DFT results

| Crystal | Symmetry | Method | Result | experimental value |
|---|---|---|---|---|
| RbFeO₂ | I4̄ | r2SCAN+U | calculated lowest direct bandgap 3.13 eV | - |
| B4 MgS | - | r2SCANh | calculated lowest direct bandgap 4.73 eV; density ρ 2.07 g cm⁻³; energy above the convex hull of competing phases 23 meV atom⁻¹ | MgS (cubic, Fm-3m): density 2.68 g/cm³ (298 K) |
| Na₃MgVO₅ | C2/m | DFT-HSE06 | calculated lowest direct bandgap 3.43 eV | - |
| Ca₂LaH₇ | I4/mmm | r2SCANh | calculated lowest direct bandgap 2.84 eV; density ρ 3.10 g cm⁻³; energy above the convex hull of competing phases 9 meV atom⁻¹ | - |
| HgAl₂Se₄ | I4̄2m | HSEsol | calculated lowest direct bandgap 2.29 eV; density ρ 5.43 g cm⁻³; energy above the convex hull of competing phases 16 meV atom⁻¹ | HgAl2Se4 (spinel, Fd-3m): density 6.06 g/cm³ (metastable high-pressure phase, X-ray density) |
| Cu₂GaTe₂I | I4̄m2 | r2SCANh | calculated lowest direct bandgap 1.00 eV; density ρ 5.84 g cm⁻³ | - |
| FeCrO₃ | R3̄ | r2SCAN+U | calculated lowest direct bandgap 1.76 eV | FeCrO3 (alloy, R-3c): band gap 1.67 eV (diffuse reflectance at room temperature) |
| Ruddlesden-Popper Ba₂PbO₄ | I4/mmm | DFT-HSE06 | calculated lowest direct bandgap 3.28 eV; density ρ 7.37 g cm⁻³; energy above the convex hull of competing phases -25 meV atom⁻¹ | density 7.34 g/cm³ (tetragonal) |
| CsInF₃ | Fm3̄m | DFT-HSE06 | calculated lowest direct bandgap 4.26 eV | - |
| MgF₂·4H₂O | P2₁/c | r2SCAN+D3 | calculated lowest direct bandgap 6.33 eV | - |
| Na₂SeO₄ | Fddd | DFT-HSE06 | calculated lowest direct bandgap 5.72 eV | - |
| MgSiAs₂ | C222 | DFT-r2SCAN | calculated lowest direct bandgap 1.24 eV | MgSiAs2 (I-42d): optical gap 1.83 eV (at an unstated temperature) |